{"formula": "CuInSn", "sg": "F4̄3m", "xc": "PBEsol", "remark": "without LO-TO splitting", "highest optical phonon frequency at Γ [cm-1]": 148}
{"formula": "L21 Co₂GaHf", "case": "under uniaxial strain of -2% in the [111] direction", "xc": "MACE-MPA-0 (machine-learned potential)", "remark": "without LO-TO splitting", "highest optical phonon frequency at Γ [cm-1]": 222}
{"formula": "CsAuF6", "sg": "R-3m", "xc": "CAM-B3LYP", "remark": "without LO-TO splitting", "highest optical phonon frequency at Γ [cm-1]": 648, "expt.": "CsAuF6 (R-3): highest zone-centre phonon 640 cm⁻¹ (powder, infrared absorption)"}
{"formula": "LiAuAs2", "sg": "C2/m", "xc": "PBEsol", "remark": "without LO-TO splitting", "highest optical phonon frequency at Γ [cm-1]": 371}
{"formula": "Cd2Sc3InO8", "sg": "R-3m", "case": "-3.6% biaxial strain in the (0001) plane, other dimensions held", "xc": "PBEsol", "remark": "without LO-TO splitting", "highest optical phonon frequency at Γ [cm-1]": 677}
{"formula": "HfMgN₂", "sg": "R3̄m", "xc": "LDA", "remark": "without LO-TO splitting", "highest optical phonon frequency at Γ [cm-1]": 659}
{"formula": "Ag₂Ga₂STe₃", "sg": "C2", "case": "external pressure of 3 GPa", "xc": "PBEsol", "remark": "without LO-TO splitting", "highest optical phonon frequency at Γ [cm-1]": 338}
{"formula": "Nb2Cu", "sg": "I4/mcm", "xc": "r2SCAN", "remark": "without LO-TO splitting", "highest optical phonon frequency at Γ [cm-1]": 306}
{"formula": "Ge₄SSe₄Sn", "sg": "R3m", "case": "under uniaxial strain of +2.25% in the [11̄00] direction", "xc": "r2SCAN", "remark": "without LO-TO splitting", "highest optical phonon frequency at Γ [cm-1]": 252}
{"formula": "RbTaF₆ (rubidium hexafluorotantalate)", "sg": "Fm3̄m", "xc": "SevenNet-l3i5 (machine-learned potential)", "remark": "without LO-TO splitting", "highest optical phonon frequency at Γ [cm-1]": 680}
{"formula": "GaPPt₅", "sg": "P4/mmm", "xc": "SevenNet-l3i5 (machine-learned potential)", "remark": "without LO-TO splitting", "highest optical phonon frequency at Γ [cm-1]": 319}
{"formula": "BeCd₃S₂Se₂", "sg": "R3m", "xc": "r2SCAN", "remark": "without LO-TO splitting", "highest optical phonon frequency at Γ [cm-1]": 592}
{"formula": "Bi₄La₃Y", "sg": "Cmmm", "xc": "HSE06", "remark": "without LO-TO splitting", "highest optical phonon frequency at Γ [cm-1]": 149}
{"formula": "P₂Pd₂Zr", "sg": "P3̄m1", "xc": "SevenNet-0 (machine-learned potential)", "remark": "without LO-TO splitting", "highest optical phonon frequency at Γ [cm-1]": 281}
{"formula": "CoB (cobalt monoboride)", "sg": "Pnma", "case": "+1.6% equibiaxial strain in (001)", "xc": "r2SCAN", "remark": "without LO-TO splitting", "highest optical phonon frequency at Γ [cm-1]": 697}
{"formula": "SrCa2Cd", "sg": "P4mm", "xc": "PET-OMat-S (machine-learned potential)", "remark": "without LO-TO splitting", "highest optical phonon frequency at Γ [cm-1]": 146}
{"formula": "Bi₂CdK₂Rb₂", "sg": "R3̄m", "xc": "PET-OMat-S (machine-learned potential)", "remark": "without LO-TO splitting", "highest optical phonon frequency at Γ [cm-1]": 178}
{"formula": "Zr2S3Te", "sg": "P3m1", "xc": "rVV10", "remark": "without LO-TO splitting", "highest optical phonon frequency at Γ [cm-1]": 313}
{"formula": "BaSrZn", "sg": "F4̄3m", "xc": "HISS", "remark": "without LO-TO splitting", "highest optical phonon frequency at Γ [cm-1]": 94}
{"formula": "AgRbS₄Sb₂", "sg": "C2", "xc": "PBEsol", "remark": "without LO-TO splitting", "highest optical phonon frequency at Γ [cm-1]": 341}
{"formula": "8H-silicon carbide", "case": "under uniaxial strain of +3% in the [11̄00] direction", "xc": "PBEsol", "remark": "without LO-TO splitting", "highest optical phonon frequency at Γ [cm-1]": 932, "expt.": "unstrained SiC (3-layer polytype, F-43m): highest zone-centre phonon 795 cm⁻¹ (Raman)"}
{"formula": "BaGa₂Pt₂Sn₄Sr", "sg": "Amm2", "xc": "PBEsol", "remark": "without LO-TO splitting", "highest optical phonon frequency at Γ [cm-1]": 212}
{"formula": "CrHf₂In", "sg": "P4/mmm", "xc": "PBEsol", "remark": "doubtful: differences from other cells or methods may come from unequal k-meshes, smearings or other settings; without LO-TO splitting", "highest optical phonon frequency at Γ [cm-1]": 206}
{"formula": "Br₆CsIn₂Y", "sg": "R3", "case": "cell parameters taken from CsLaIn₂Br₆", "xc": "PET-OMat-S (machine-learned potential)", "remark": "without LO-TO splitting", "highest optical phonon frequency at Γ [cm-1]": 166}